Calculated properties

D03 Fe<sub>3</sub>Ga by AM05 -> N(E) within ~0.4 eV of E<sub>F</sub> 0.981 states/eV per atom, spin polarization near the Fermi level -40.29 %, largest atomic spin magnetic moment 2.453 Bohr magnetons [measured: ordered moment 2.5 μB (for Fe)]
molybdenum tantalum sulfide (MoTaS<sub>4</sub>) [P-6m2, hexagonal], As-for-S substitution (next to 3 Mo), 1 in every 16 substituted by rev-vdW-DF2 -> N(E) within ~0.4 eV of E<sub>F</sub> 0.518 states/eV per atom
nickel silicide (Ni<sub>3</sub>Si<sub>4</sub>) [R-3m, rhombohedral], Sn-for-Si substitution (6-fold site), 1 in every 16 substituted by DFT (LDA) -> N(E) within ~0.4 eV of E<sub>F</sub> 0.314 states/eV per atom
SrPbGe [Pnma] by EV93 -> N(E) within ~0.4 eV of E<sub>F</sub> 0.535 states/eV per atom
cobalt hafnium fluoride (CoHfF<sub>6</sub>) [Fm-3m, cubic] by DFT (r2SCAN) (remark: doubtful: the run may have ended in a false, metastable or unconverged electronic or spin state) -> N(E) within ~0.4 eV of E<sub>F</sub> 0.518 states/eV per atom, spin polarization near the Fermi level -100 %
cesium rubidium cadmium antimonide (CsRbCd<sub>2</sub>Sb<sub>2</sub>) [P4mm, tetragonal] by PBEsol+D3(BJ) -> N(E) within ~0.4 eV of E<sub>F</sub> 0.135 states/eV per atom
intermetallic La<sub>2</sub>Ag<sub>3</sub>Cu<sub>2</sub> [C2/m, monoclinic] by vdW-DF-C09 -> N(E) within ~0.4 eV of E<sub>F</sub> 0.626 states/eV per atom
intermetallic CaPt<sub>4</sub>Au<sub>8</sub> [C2/m, monoclinic] by DFT (PBEsol) -> N(E) within ~0.4 eV of E<sub>F</sub> 0.470 states/eV per atom
NaCu<sub>4</sub>SeS<sub>3</sub> [P3m1, trigonal] by DFT (r2SCAN) -> N(E) within ~0.4 eV of E<sub>F</sub> 0.263 states/eV per atom
Yb<sub>2</sub>Si<sub>2</sub>O<sub>7</sub> [C2/m, monoclinic], N-for-O substitution (site 1 of 3), 14.3% N doping by DFT (LDA) -> N(E) within ~0.4 eV of E<sub>F</sub> 0.467 states/eV per atom
LaRuIrB2 [I-4m2] by hybrid DFT (HSE06) -> N(E) within ~0.4 eV of E<sub>F</sub> 0.218 states/eV per atom
Fe<sub>6</sub>Co<sub>2</sub>PdPtNi<sub>6</sub> [Fmm2, orthorhombic] by DFT (r2SCAN) -> N(E) within ~0.4 eV of E<sub>F</sub> 0.691 states/eV per atom, spin polarization near the Fermi level -62.50 %, largest atomic spin magnetic moment 3.176 Bohr magnetons, ΔE<sub>mix</sub> vs. Pmm2 Fe<sub>3</sub>CoPtNi<sub>3</sub> and Pmm2 Fe<sub>3</sub>CoPdNi<sub>3</sub> -1.792 meV/atom